Calculations on Bi1 F6 Rh1 in R-3 with HSE06 yield a calculated min. direct gap of 4.104 eV.
Calculations on AsS2 in C2/m with rVV10 yield a calculated min. direct gap of 1.150 eV.
With MGGAC, we obtain for AuCOBr in Pmn21 (on the lattice of CuCOBr) a calculated min. direct gap of 3.336 eV.
With M06, we obtain for As2 Ba2 Sr1 in P-3m1 (-0.75% isotropic strain within the (0001) plane) a calculated min. direct gap of 1.879 eV.
Calculations on Br6 Ir1 K2 Li1 in P-3m1 with DD-PBE0 yield a calculated min. direct gap of 4.388 eV.
Calculations on Sc$_{2}$O$_{3}$ (scandia) in Immm with PBEsol yield a calculated min. direct gap of 3.304 eV. Measurements on Sc2O3 (Ia-3) find a band gap of 6.3 eV.
With HSE06, we obtain for Fe1 Na1 O3 in R-3 a calculated min. direct gap of 2.843 eV and a maximum local spin moment of 2.721 μ_B.
Calculations on wurtzite boron phosphide in P6$_{3}$mc (-2% isotropic strain within the (0001) plane) with HSE06 yield a calculated min. direct gap of 3.737 eV. Measurements on BP (F-43m) find a smallest direct gap of 4.25 eV (film, photo- and electroreflectance).
Calculations on α-silver gallium oxide (-3% isotropic strain within the (0001) plane) with HSE06 yield a calculated min. direct gap of 3.331 eV. Experiment gives unstrained AgGaO2 (β, Pna21) a band gap of 2.1 eV.
Calculations on stibnite antimony sulfide in Pnma (+4.5% isotropic strain within the (001) plane) with HSE06+D3(BJ) yield a calculated min. direct gap of 1.620 eV. Experiment gives unstrained Sb2S3 (Pnma) a smallest direct gap of 1.72 eV (single crystal, direct, optical absorption).
With N12-SX, we obtain for F6 Ge4 S1 in R3 (at 6 gigapascals) a calculated min. direct gap of 3.807 eV.
Calculations on CdI2-type SiS2 in P-3m1 (-0.5% uniaxial strain along [11-20]) with r²SCAN0 yield a calculated min. direct gap of 3.883 eV.